| Formula | Space group | Functional | Result | experimental value |
|---|---|---|---|---|
| calcium plutonium fluoride CaPuF6 | R-3m | r2SCAN+U | net spin moment 0.50 μ_B/atom | - |
| strontium gallium iridium oxide Sr2GaIrO6 | P21/c | DFT-r2SCAN | bulk modulus divided by modulus of rigidity 3.27; longitudinal sound velocity v_L 5.79 km s⁻¹; transverse speed of sound 2.70 km s⁻¹; average acoustic velocity 3.04 km s⁻¹; Debye temperature 396 K; κ_min 1.2 W/(m·K) | - |
| La2Ir3PdSn4 | P-4m2 | DFT-r2SCAN | Pd 4d electron count per atom (filled states) 9.3; barycentre of the filled part of the Pd 4d band referenced to the Fermi energy -3.35 eV; Sn 5s electron count per atom (filled states) 1.3; barycentre of the filled part of the Sn 5s band referenced to the Fermi energy -7.94 eV; Sn 5p electron count per atom (filled states) 2.6; barycentre of the filled part of the Sn 5p band referenced to the Fermi energy -3.29 eV | - |
| Sr2PdPt4Ga3 | P-4m2 | DFT-r2SCAN | ħω_p (intraband, unscreened) 3.33 eV; minimum unscreened ħω_p over polarizations 3.12 eV; lowest bulk plasmon energy 13.00 eV; −Re(ε)/Im(ε) at a wavelength of 633 nm 0.35; opaque-surface solar absorptance α_sol 39 %; visible light transmittance of a 10 nm film 32 % | - |
| rubidium iron gallium selenide Rb2FeGaSe4 | Fddd | r2SCAN+rVV10 | Fe–Se nearest-neighbor distance 2.40 Å; Ga–Se nearest-neighbor distance 2.41 Å; Rb–Se nearest-neighbor distance 3.61 Å | - |
| titanium zinc antimonide Ti2ZnSb3 | P-4m2 | DFT-r2SCAN | mean Bader atomic volume of titanium 11.7 Å3; mean Bader atomic volume of zinc 15.8 Å3; mean Bader atomic volume of antimony 27.4 Å3 | - |
| MgGaAlO4 | Imma | r2SCAN shifted to the HSE06 gap | refractive index n along [100] at λ = 589 nm 1.77; refractive index n_b at 589 nm 1.76; refractive index n_c at 589 nm 1.77 | - |
| CaNi4Si2 | P42/mnm | DFT-r2SCAN | CIE 1976 lightness 81; CIELAB a* 0.00; b* value 6; CIELAB chroma 6 | - |
| lutetium scandium oxide Lu3ScO6 | R-3 | DFT-r2SCAN | hole eff. mass (ab plane) 5.7 mₑ; hole effective mass along c 7.1 mₑ | - |
| FrCaAsO4 | P21/m | DFT-r2SCAN | hole effective mass along the b axis 2.6 mₑ; hole effective mass along the a axis 19 mₑ | - |
| platinum antimonide Pt2Sb | Aea2 | DFT-r2SCAN | Sb-site V_zz 10.3 ×10²¹ V/m²; quadrupole asymmetry parameter for antimony 0.70; size of the Sb NMR quadrupolar coupling C_Q 135 MHz; max. NQR freq. (Sb) 37.5 MHz | - |
| C7H2Cl3N | P21/c | DFT-HSE06 | computed band gap E_g 4.33 eV | - |
| intermetallic ZrCoSn | P-62m | DFT-r2SCAN | Co–Sn nearest-neighbor distance 2.61 Å; Zr–Co nearest-neighbor distance 2.82 Å | - |
| sodium magnesium palladium chloride NaMgPdCl6 | C2/c | DFT-r2SCAN | Na-site V_zz 0.49 ×10²¹ V/m²; quadrupole asymmetry parameter for sodium 0.53; size of the Na NMR quadrupolar coupling C_Q 1.24 MHz; max. NQR freq. (Na) 0.649 MHz; Mg-site V_zz -0.50 ×10²¹ V/m²; quadrupole asymmetry parameter for magnesium 0.56 | - |
| Ca2AuIn8 | P4/mmm | DFT-r2SCAN | ρλ figure of merit along the worst transport axis 17.0 ×10⁻¹⁶ Ω m² | - |
| sodium uranium vanadium selenide Na3U2VSe6 | C2/m | DFT-HSE06 | computed band gap E_g 0.69 eV | - |
| intermetallic Hf2MnPt | P4/mmm | DFT-r2SCAN | magnetization 0.34 T; spin polarisation at the Fermi level -14 % | - |
| intermetallic PdPt8Cu2 | C2/m | DFT-r2SCAN | ε_2 at 3 eV excluding the intraband (Drude) term 11; ε_2 at 5 eV excluding the intraband (Drude) term 4.7 | - |
| Ca5Te4Se | Immm | r2SCAN+rVV10 | dE_g/dP -63.9 meV/GPa; computed V(dE_g/dV) 2.77 eV; computed dE_g^dir/d ln V 2.01 eV; B 43.4 GPa | - |
| Ca2Pd6SiB | R-3m | DFT-r2SCAN | mean Bader atomic volume of calcium 13.6 Å3; mean Bader atomic volume of palladium 20.7 Å3; mean Bader atomic volume of silicon 14.2 Å3; mean Bader atomic volume of boron 6.4 Å3 | - |
| intermetallic VCo2Pt3 | Cmmm | DFT-r2SCAN | computed fundamental gap including spin–orbit effects 0.00 eV | - |
| calcium rhodium zinc boride CaRh2Zn2B | P4/mmm | DFT-r2SCAN | N_3d(E_F) of Ca in states/(eV·Ca atom) 0.48; N_4d(E_F) of Rh in states/(eV·Rh atom) 0.26; N_3d(E_F) of Zn in states/(eV·Zn atom) 0.008; N_2p(E_F) of B in states/(eV·B atom) 0.28 | - |
| baddeleyite titanium dioxide | - | DFT-r2SCAN | K_0 186 GPa | bulk modulus 304 GPa (powder, X-ray diffraction at 15-42 GPa) |
| magnesium zinc sulfide MgZn2S3 | Imm2 | r2SCAN shifted to the HSE06 gap | photon energy hν at the 1 per micron onset of direct absorption 3.73 eV; computed blueshift of the absorption onset from the bandgap 0.03 eV; photon energy hν at the 10 per micron onset of direct absorption 4.73 eV; coefficient of direct absorption for 589 nm light 0.00 per μm; limiting efficiency of a 0.5-micrometre-thick solar cell based on the direct absorption spectrum 0.5 % | - |